* Fr₂Li₂ZnCuPo₄ (space group C222): HSE06 atomic volume 34.0 Å³ per atom
* MgYPdSi₂ (space group F222): PET-OMAD-S (machine-learned potential) atomic volume 17.5 Å³ per atom
* PbB₂SeS₃ (space group C2): WC atomic volume 19.4 Å³ per atom
* Mn2AlB2 MAB phase (space group Cmmm): HSE06 (remark: doubtful) atomic volume 8.8 Å³ per atom; vs observed: volume = 9.35 Å³/atom (diffraction)
* Cd2Ge2BiAs3 (space group C2): PBEsol atomic volume 27.0 Å³ per atom
* Ga₄AsP₂Sb (space group I4̄): GFN1-xTB (tight binding) atomic volume 24.3 Å³ per atom
* Na4Cl3Br (space group Pm-3m): AM05 atomic volume 24.0 Å³ per atom
* B2 MnPd (space group Pm3̄m), -2.4% biaxial strain parallel to (001): TM (remark: not the ground state) atomic volume 14.7 Å³ per atom; vs observed: unstrained MnPd (Pm-3m): volume = 15.63 Å³/atom (diffraction)
* AgCd₂AlSe₄ (space group I4̄2m): optB88-vdW atomic volume 27.7 Å³ per atom
* MgSiO₃ post-perovskite: r2SCAN+D3(BJ) atomic volume 8.0 Å³ per atom; vs observed: MgSiO3 (Pbca): volume = 10.43 Å³/atom (diffraction)
* LaScS₂ (space group P4/mmm): HISS atomic volume 21.9 Å³ per atom
* BaMgAg₂Al₂ (space group P3̄m1): HSE06 atomic volume 24.4 Å³ per atom
* MgBr2 (space group I-42d): PBEsol atomic volume 33.4 Å³ per atom
* Ti6PdSn (space group Pm-3): HSE06 atomic volume 16.8 Å³ per atom
* Nb₄ZnC₂P (space group P6̄m2): PBEsol atomic volume 13.8 Å³ per atom
* corundum-type In₂S₃: LDA atomic volume 21.3 Å³ per atom; vs observed: volume = 21.83 Å³/atom (diffraction)